Simulation summary

* Cl1 K1 O1 Rb2 [Cmcm]: HSE06 lattice constant a 4.173 Å, lattice constant b 14.36 Å, lattice constant c 9.878 Å, density 2.934 g/cm³, mean distance to the nearest neighbour 2.807 Å, shortest distance between two atoms 2.652 Å
* D022 Pd$_3$Nb [I4/mmm, no. 139], vanadium incorporated on the niobium sublattice, 1 in 9: PBEsol lattice constant a 3.873 Å, lattice constant c 7.935 Å, mean distance from the doped site to its 12 nearest neighbours 2.747 Å, change in volume per atom -0.612 %
* tetragonal Ni$_4$Co$_3$Mo [I4/mmm, no. 139]: r2SCAN lattice constant a 3.485 Å, lattice constant c 14.72 Å, density 9.424 g/cm³, mean distance to the nearest neighbour 2.465 Å, shortest distance between two atoms 2.465 Å
* MnLu$_2$Se$_4$ spinel, sulfur incorporated on the selenium sublattice, 6.25% S: PBEsol lattice constant a 11.22 Å, mean distance from the doped site to its 4 nearest neighbours 2.607 Å, change in volume per atom -0.868 %
* rhombohedral GaIr$_3$Y$_2$ [R$\bar{3}$m, no. 166], zinc incorporated on the gallium sublattice, 1 in 4: r2SCAN lattice constant a 5.536 Å, lattice constant c 12.08 Å, mean distance from the doped site to its 6 nearest neighbours 2.582 Å, change in volume per atom -0.160 %
* WMoPt2 [Pm], Re substituting for Mo (next to 2 Mo, 8 Pt and 2 W), 1 in 8: r2SCAN lattice constant a 5.599 Å, lattice constant b 4.473 Å, lattice constant c 5.599 Å, mean distance from the doped site to its 12 nearest neighbours 2.776 Å, change in volume per atom -0.169 %
* tetragonal In$_2$Ba$_4$O [I4$_1$/amd, no. 141], zinc incorporated on the indium sublattice, 1 in 8: r2SCAN lattice constant a 5.497 Å, lattice constant c 30.80 Å, mean distance from the doped site to its 12 nearest neighbours 3.747 Å, change in volume per atom -0.612 %
* LuCo3B2 [P6/mmm]: r2SCAN lattice constant a 4.934 Å, lattice constant c 2.956 Å [measured: a = 4.959, c = 3.035 Å (diffraction)]
* KAu$_{2}$PSe$_{4}$ [I222], antimony-for-phosphorus substitution, 1 out of 4: r2SCAN lattice constant a 6.504 Å, lattice constant b 8.360 Å, lattice constant c 8.607 Å, mean distance from the doped site to its 4 nearest neighbours 2.528 Å, change in volume per atom 2.552 %
* monoclinic AlGa$_2$Te$_3$ [C2/m, no. 12]: r²SCAN+D3(BJ) lattice constant a 17.76 Å, lattice constant b 4.094 Å, lattice constant c 10.63 Å
* trigonal BiSb$_5$Te$_9$ [P3m1, no. 156]: r²SCAN+D3(BJ) lattice constant a 4.300 Å, lattice constant c 30.96 Å
* hexagonal Pb$_3$CuHf$_5$ [P6$_3$/mcm, no. 193], tantalum incorporated on the hafnium sublattice (8-fold site), 10% Ta: r2SCAN lattice constant a 8.633 Å, lattice constant c 5.814 Å, mean distance from the doped site to its 8 nearest neighbours 2.998 Å, change in volume per atom -1.345 %